Simulation summary

RbKAgRhH6 (P3m1) / r²SCAN (remark: doubtful) / hole effective mass (harmonic mean over directions): 1.373 m0
Al$_5$C$_3$N (P6$_3$mc), +1% isotropic strain within the (0001) plane / GGA-PBEsol / theoretical electronic band gap: 0.75 eV [experimental value: unstrained Al5C3N (alloy, P63/mmc): band gap = 2.2 eV]